* SrSn₂Se₄ (Fdd2, #43), r2SCAN+rVV10 optimized structure: r2SCANh (remark: it relaxed far from the starting structure) calculated E_g (direct) 2.00 eV
* CsBi₄Te₆ (C2/m, #12): vdW-DF-cx calculated E_g (direct) 0.38 eV; vs measured: band gap = 0.1 eV (powder, 295 K, infrared diffuse reflectance)